Simulation summary

compound, space group, system, theory, remark, result, lab value
germanium, -, "C–Bi complex (C_{Ge}–Bi_{Ge}), C_3v configuration in the +1 charge state, lattice constants fixed at measured values", RPBE, -, "average C–Ge bond length (3 bonds of the defect C, 64-site supercell, single k-point) 2.075 angstrom", -
the aqueous reaction Si(CH3)2(OSiH3)(CH2CH2CF3) + HF → SiF(CH3)2(CH2CH2CF3) + SiH3(OH), -, "undissociated molecules at 1 mol/L in pure water, no explicit solvent", PBE0-D3(BJ)/SMD//B3LYP-D4, checked against only a few measurements; the continuum hydrates HF too weakly, change in Gibbs energy on reaction at 25 °C -30.4 kJ/mol, -
"SiO2(101) (α-cristobalite, 4.9 single silanols/nm²)", -, "reaction O-W(NtBu)2(NMe2)* + H → O-W(NtBu)2* + HNMe2 (ligand's removal by a hydrogen atom; following O-H* + W(NtBu)2(NMe2)2 → O-W(NtBu)2(NMe2)* + HNMe2; the grafted W is bonded to one O of the surface), in-plane supercell area of 1.63 nm²", HSE06-D3(BJ)//r2SCAN+rVV10, -, slab LUMO energy relative to vacuum after the reaction step (any gaseous product removed) -2.64 eV, -
A-type lanthanum oxide, -, "substitutional Sn impurity at the La site (Sn_{La}), charge 0, spin 1/2, about C3v symmetry, nucleus: La with 7 O at 2.40 to 2.74 Å, 5.63 Å from the atom with the most spin, mean of 3 alike", DD-PBE0 on HSE06 geometries, this charge is never the stable one, spin density integrated over the atom's Voronoi cell 0.002 electrons, -
"AlN:Ca,Hf (16.7 and 16.7 cat%, respectively), layered hexagonal structure with the layers fixed flat", -, "pinned to the wurtzite polymorph's (0001) surface mesh, biaxial in-plane strain of 0%, cation disorder from a single Al32Ca8Hf8N48 SQS", HSE06 on r2SCAN+rVV10 geometries, not checked against measurements, "VBM relative to the wurtzite film's VBM (anion-aligned) 0.43 eV; energy of the lowest unoccupied state measured from the wurtzite film's, with the anions as the common reference -0.58 eV", -
gaseous RuOI, -, name: iodooxoruthenium, binary-encounter-Bethe (BEB) theory on G0W0 levels//ωB97X-D3(BJ), not checked against measurements; a ground state's spin is unsure, electron-impact total ionization cross section (TICS) at 10 eV 0.239 Å²; electron-impact total ionization cross section (TICS) at 12 eV 1.33 Å²; electron-impact total ionization cross section (TICS) at 15 eV 3.31 Å²; electron-impact total ionization cross section (TICS) at 20 eV 6.21 Å²; electron-impact total ionization cross section (TICS) at 30 eV 9.76 Å²; electron-impact total ionization cross section (TICS) at 50 eV 12.2 Å², -
non-crystalline In-Zn oxide of metal composition In:Zn = 2:1, -, hydroxyl's O at interstitial H (charge +1), DFT (r2SCAN), such values missed their lab check; a learned potential made the glass; some sites aren't minima in HSE06; some sites include a lasting rearrangement of the glass, "magnitude of the ¹⁷O quadrupole coupling constant C_Q (e²qQ/h), mean of 10 sites bonded to 3 In 5.43 MHz; ¹⁷O NMR quadrupolar coupling magnitude abs(C_Q), averaged over the 3 sites with 1 O–In and 1 O–Zn bonds each 6.07 MHz; ¹⁷O NMR quadrupolar coupling magnitude abs(C_Q), averaged over the 4 sites with 1 O–In and 2 O–Zn bonds each 4.98 MHz", -
"C_S point defect in 1L Janus MoSSe (2H), free-standing", -, -, dielectric-dependent range-separated hybrid r2SCAN, a charge is only barely stable; such values missed their lab check, (1+/0) defect level above the top of the valence band 0.15 eV; (1+/0) defect level below the bottom of the conduction band 2.45 eV; ε(+1/0) vs. vacuum -6.19 eV, -
ordered Hf0.5Zr0.5O2, "Pc, no. 7", "vacancy–Ta complex (V_{O}–Ta_{Hf}), polar orthorhombic phase, Hf and Zr in alternate (001) planes, charge -2, spin 1/2, on the O site with 1 Hf and 2 Zr at a mean 2.11 Å, about C1 symmetry, nucleus: Ta with 5 O at 2.04 to 2.38 Å and 1 Zr at 2.83 Å, part of the defect and with the most spin", DD-PBE0 on HSE06 geometries, "transition-metal guests' couplings missed their lab check; the orbital term is left out, and may be large; the isotropic part lacks core polarization", dipolar hyperfine coupling constant of ¹⁸¹Ta (T in A∥ = a_iso + 2T) 43.1 MHz, -
TiRuP, "P-62m, no. 189", -, RPBE, the lattice has imaginary phonons at 295 K in one or more functionals, unit cell dimension a 6.293 angstrom; lattice parameter c 3.6902 angstrom, "a = 6.303, c = 3.567 Å"
the reaction MoH2Cp2* → MoH2(Cp)* + (Cp)* on Si-terminated tetragonal MoSi2(112) precovered with 6.1 Cl per nm², -, 1.65 nm² cell, harmonic transition-state theory on optB88-vdW//rev-vdW-DF2, "the same calculation in rev-vdW-DF2 missed its lab check on clean surfaces' barriers; the surface itself rearranges; the layer rearranges into a higher form than its reference, and a lower one may exist; the search may have missed a lower arrangement of the layer; may include a further rebuilding of the surface; DFT didn't follow the whole path; may be too fast, as any rise to the separated fragments isn't counted", "log10 γ (reaction probability per gas-phase collision with the surface, no blocking by the layer, 300 °C) -18.3", -
monoclinic zirconia, "P21/c, no. 14", "vacancy–Ta complex (V_{O}–Ta_{Zr}), ground-state structure at each charge state q", hybrid DFT (HSE06), the supercell may bias an open shell's anisotropy; not checked against measurements, "dE_f/dε for biaxial strain in the (001) plane, tension positive, q = 0 49 meV/%; strain derivative of the defect formation energy under uniaxial tension along [100], charge state 0 19 meV/%", -
non-crystalline Ga-Zn oxide of metal composition Ga:Zn = 1:5, -, "Zn atom (bonded to 4 O at 1.92 to 2.02 Å), defect-free, melt-quenched sample 3", DFT (r2SCAN), such values missed their lab check; a learned potential made the glass, electric quadrupole interaction constant C_Q(⁶⁷Zn) 19.5 MHz; asymmetry parameter η of the electric field gradient tensor 0.43, -
C-type scandium oxide, -, "vacancy–N complex (V_{Sc}–N_{O}), ground-state structure at each charge state q", hybrid DFT (HSE06), the supercell may bias an open shell's anisotropy; not checked against measurements, "change in defect formation energy at -1.5% volumetric strain under hydrostatic deformation, charge state +1, Fermi level at the VBM 10 meV; change in defect formation energy at +1.5% volumetric strain under hydrostatic deformation, charge state +1, Fermi level at the VBM -28 meV; E_f(ε) − E_f(0) for charge state q = +1 with EF at the VBM, biaxial strain ε = -2% in the (001) plane, most favorable orientation -66 meV; E_f(ε) − E_f(0) for charge state q = +1 with EF at the VBM, biaxial strain ε = +2% in the (001) plane, most favorable orientation -50 meV; change in defect formation energy at -1% strain under uniaxial stress along [110] for charge state +1, most favorable orientation, Fermi level at the VBM -40 meV; change in defect formation energy at +1% strain under uniaxial stress along [110] for charge state +1, most favorable orientation, Fermi level at the VBM -12 meV", -
interstitial O near the a-HfO2/a-Al2O3 interface, -, "d = 5.1 Å from interface 2 into a-Al2O3, bonding: 2 O (q = +2), 3 Al (q = -2)", hybrid DFT (HSE06), one site in one model; a metastable level; the defect moves or rebonds away from this site; this method missed its lab check; includes rebonding, mass-weighted displacement ΔQ between charge states 0 and -1 6.8 amu^½ Å, -
gaseous GeCl, -, name: chlorogermylidyne radical, G0W0@ωB97X-D3(BJ)//ωB97X-D3(BJ), not checked against measurements, "binding energy of the occupied level numbered 7 from the HOMO, degenerate sets counted once 16.7 eV; binding energy of the occupied level numbered 8 from the HOMO, degenerate sets counted once 24.9 eV", -